First-principles data

tetragonal PtCo₂PdNi₄ (space group P-4m2, #115)
functional: DFT (r2SCAN)
volume: 11.9 Å³/atom

rhombohedral SrTiO₃ (space group R3c, #161)
functional: DFT (PBEsol)
volume: 11.8 Å³/atom
observed: SrTiO3 (Pm-3m): volume 11.85 Å³/atom (diffraction)

Sc6Zr3SO2 (space group C2/m)
functional: PET-OMAD-S (machine-learned potential)
volume: 18.3 Å³/atom

tetragonal Pb₄Zr₃O₁₀ (space group I4/mmm, #139)
functional: DFT (PBEsol)
volume: 14.7 Å³/atom

V7Ru (space group I4/mmm)
functional: PET-OMat-S (machine-learned potential)
volume: 13.4 Å³/atom

rhombohedral Fe₂AsI (space group R3m, #160), at a pressure of 6 GPa
functional: rev-vdW-DF2
volume: 18.1 Å³/atom

orthorhombic FePt₂Co (space group Pmmm, #47)
functional: HISS
remark: doubtful: the cell isn't fully relaxed
volume: 14.4 Å³/atom

trigonal NbV₅C₃ (space group P31m, #157)
functional: DFT (PBEsol)
volume: 11.2 Å³/atom

rhombohedral PdPt₂Sb₂ (space group R-3m, #166), -2% strain applied along the [11-20] axis
functional: DFT (r2SCAN)
volume: 19.9 Å³/atom

tetragonal HfFeSi (space group P4/nmm, #129)
functional: HISS
volume: 14.9 Å³/atom

tetragonal WNi₂Si₂ (space group I4/mmm, #139)
functional: DFT (PBEsol)
volume: 12.2 Å³/atom

monoclinic In₃Ga₄P₆As (space group Cm, #8), under biaxial strain of -2.25% in the (100) plane
functional: DFT (PBEsol)
volume: 22.0 Å³/atom

orthorhombic Fe₆Pd₅Ni (space group Immm, #71)
functional: DFT (r2SCAN)
volume: 13.3 Å³/atom

trigonal Hf₂CN₄ (space group P-3m1, #164), under biaxial strain of +1% in the (0001) plane
functional: SCAN+rVV10
volume: 12.2 Å³/atom

orthorhombic LaIrAg (space group Imma, #74)
functional: HISS+SOC
volume: 20.4 Å³/atom

orthorhombic SrTaNO₂ (space group Pmc2₁, #26), +1% strain applied along the [010] axis
functional: PET-MAD-S 1.6 (machine-learned potential)
volume: 13.3 Å³/atom

rhombohedral Pt₃TeSe₅ (space group R3, #146)
functional: rev-vdW-DF2
volume: 21.4 Å³/atom

Ca3Tl4Al2 (space group C2/m)
functional: MS-PBEl
volume: 26.9 Å³/atom

CsCl-type YSb
functional: DFT (r2SCAN)
volume: 27.5 Å³/atom
observed: YSb (Fm-3m): volume 29.28 Å³/atom (diffraction)

trigonal Sr₂AlGaSn₂H₂ (space group P3m1, #156)
functional: DFT (r2SCAN)
volume: 22.3 Å³/atom

tetragonal CoAuSn (space group I4/mmm, #139)
functional: DFT (PBEsol)
volume: 16.7 Å³/atom

HfTaW2C4 (space group C2/m), +1.6% biaxial strain in the (001) plane
functional: PET-OMat-S (machine-learned potential)
volume: 11.4 Å³/atom

tetragonal ordered W₁.₅Mo₁.₅Pt (space group P-4m2, #115)
functional: PET-OMat-S (machine-learned potential)
volume: 15.7 Å³/atom

rhombohedral Cs₅AuAsP (space group R3m, #160)
functional: SevenNet-0 (machine-learned potential)
volume: 41.8 Å³/atom